Simulation summary

DFT-r2SCAN run on Ba2KClF4 [P4/mmm] finished: volume per atom = 23 Å^3/atom
r2SCAN with the coupling to phonons run on Rh4MgY [F-43m] finished: electronic specific heat coefficient γ calculated with r2SCAN = 13.33 mJ/(mol K²)
derived from a calculation of effective masses (r2SCAN on HSE06+D3's structure, without spin-orbit coupling) run on GaSiSe3 [R-3] finished: r²SCAN mean in-plane hole mass = 0.80 m_e
rev-vdW-DF2 run on ThTe4 [P4/mcc] finished: volume per atom = 37 Å^3/atom
DFT-HSE06 run on TaHg2LiF8 [C2/c] finished: formation energy = -2.7 eV/atom
DFT-r2SCAN run on Mo5N6 [P63/mcm] finished: magnetic moment = 0.0 Bohr magnetons per atom
r2SCAN+rVV10, from the Fermi surface run on KPdH4 [P4/mmm] finished: average Drude plasma frequency = 5.25 eV
DFT-r2SCAN run on Cu2HfTe3 [C2/m] finished: calculated electronic band gap = 0.2 eV
DFT-r2SCAN run on GaBaSbO [R3m] finished: mean effective mass m* of the heavier charge carrier = 0.43 m_e
Boltzmann equation in PET-MAD, on a structure that the potential relaxed and DFT didn't run on Na2BaCdSb2 [Pmc21], temperature: 300 finished: mean LTC at room temperature (phonon Boltzmann equation, machine-learned force field) = 0.46 W m⁻¹ K⁻¹, largest principal value of the lattice thermal conductivity tensor at room temperature (machine learning interatomic potential, phonon BTE) = 0.62 W m⁻¹ K⁻¹, LTC in the most thermally resistive direction at room temperature from the phonon Boltzmann equation with MLIP force constants = 0.32 W m⁻¹ K⁻¹, lattice thermal conductivity anisotropy ratio κ_max/κ_min at room temperature (BTE, machine-learned potential) = 1.93, MLIP-BTE average κ_lat at room temperature with no isotope scattering = 0.46 W m⁻¹ K⁻¹, average phonon linewidth-to-frequency ratio at room temperature from the Boltzmann transport equation with a machine-learned interatomic potential = 5.6 %
r2SCAN+rVV10 run on YBr4O3Cl [P-1] finished: ε_s = 9
linear response in r2SCAN run on L12 Au3Li finished: electron-phonon coupling constant λ (r2SCAN) = 0.29
DFT-r2SCAN run on MoRh2Al2Ge3 [P-1], wavelength: 633, thickness: 10 finished: C* value in CIELAB colour space = 2, integrated solar absorptance A_sol of an optically flat surface = 53 %, light transmittance τ_v of a layer of thickness 10 nm under daylight illumination = 27 %, width of the hyperbolic energy window = 0.00 eV, reflectance difference between polarizations at 633 nm = 6 points
DFT-HSE06 run on TlK3F4 [Pm-3m] finished: volume per atom = 20 Å^3/atom
DFT-r2SCAN run on cubic CuSe2 finished: formation energy = -0.1 eV/atom [experimental value: CuSe2 (Pnnm): formation enthalpy = -39.31 kJ/mol (powder, 298.15 K, EMF)]
DFT-HSE06 run on chalcopyrite AgFeSe2 [I-42d] finished: volume per atom = 25 Å^3/atom
DFT-r2SCAN run on BaZnBe2O4 [P-62c] finished: formation energy = -2.6 eV/atom
DFT-r2SCAN run on ScTh3Si6 [P6/mmm] finished: crystal density = 6.75 g/cm3, crystal binding energy relative to isolated atoms = 5.57 eV/atom, DOS at the Fermi level = 0.406 per eV per atom
DFT-r2SCAN run on LiBO2 [C2] finished: calculated electronic band gap = 7.2 eV [experimental value: LiBO2 (P21/c): optical gap = 7.56 eV (vacuum-UV transmission cutoff)]
DFT-r2SCAN run on GaLaSi [P-6m2] finished: volume per atom = 22 Å^3/atom
DFT-HSE06 run on Pt7Sn3Se12 [P3m1] finished: calculated minimum direct band gap = 1.30 eV, crystal density = 8.18 g/cm3, ΔE vs. competing phases = 33 meV per atom
DFT-PBEsol run on PdHf3H2 [Pmmm] finished: logarithmically averaged phonon energy ħω_log = 9.6 meV, London magnetic penetration depth of the defect-free crystal = 66 nm, clean-limit coherence length = 82 nm, superconducting gap anisotropy on the Fermi surface = 58 %, λ × mean-squared phonon energy = 527 meV², thermodynamic critical field H_c at 0 K = 46 mT
DFT-r2SCAN run on vulcanite CuTe finished: magnetic moment = 0.0 Bohr magnetons per atom
optB86b-vdW run on SnICl [Pnma] finished: crystal density = 5.01 g/cm3, ΔE vs. competing phases = -8 meV per atom